DFT results

| Crystal | Space group | System | Functional | Volume [Å³/atom] | experiment |
|---|---|---|---|---|---|
| Y3Pd2In3 | P-62m | - | HSE06 | 23 | - |
| trigonal Yb2O2S | P-3m1, #164 | under 3 GPa | r2SCAN | 15 | - |
| cyclohexaselenium (Se) | - | - | HSE06+D3 | 30 | volume 27.51 Å³/atom (diffraction) |
| monoclinic C18H14N2S4 | P21/c, #14 | (100) plane strained biaxially by -1% | r2SCAN+D4 | 11 | unstrained C18H14N2S4 (P21/c): volume 11.28 Å³/atom (295 K, diffraction) |
| FePdSe4 | C2/m | spins parallel | rev-vdW-DF2 | 19 | - |
| P4S9 | P21/c | -1% uniaxial strain along [100] | PET-OMAD-S+D3(BJ) (machine-learned potential) | 22 | unstrained P4S9 (P21/c): volume 25.03 Å³/atom (diffraction) |
| cubic Ni4IrW | F-43m, #216 | (001) plane strained biaxially by -1% | r2SCAN | 12 | - |
| triclinic GaInZnSe3Te | P1, #1 | P1 configuration, 67% heteroatomic pairs | r2SCAN | 28 | - |
| orthorhombic AuAgPd2W2 | Imma, #74 | under 8 GPa | EAM (force field) | 16 | - |
| monoclinic AgPdBr6 | C2/m, #12 | (001) plane strained biaxially by +1.5% | rev-vdW-DF2 | 29 | - |
| CaZrN2 | I-42d | - | OFR2 | 16 | - |
| tetragonal TiHfSr2O6 | P4/mmm, #123 | under 7.5 GPa | r2SCAN | 12 | - |
| cubic Rh7Ti | Fm-3m, #225 | (110) plane strained biaxially by -1% | HSE06 | 13 | - |
| hexagonal Ni2Ge | P63/mmc, #194 | - | r2SCAN | 12 | - |
| ilmenite-type ZnGeO3 | R-3, #148 | - | MACE-MPA-0 (machine-learned potential) | 10 | - |
| cubic Cu3V | Pm-3m, #221 | - | r2SCAN | 13 | - |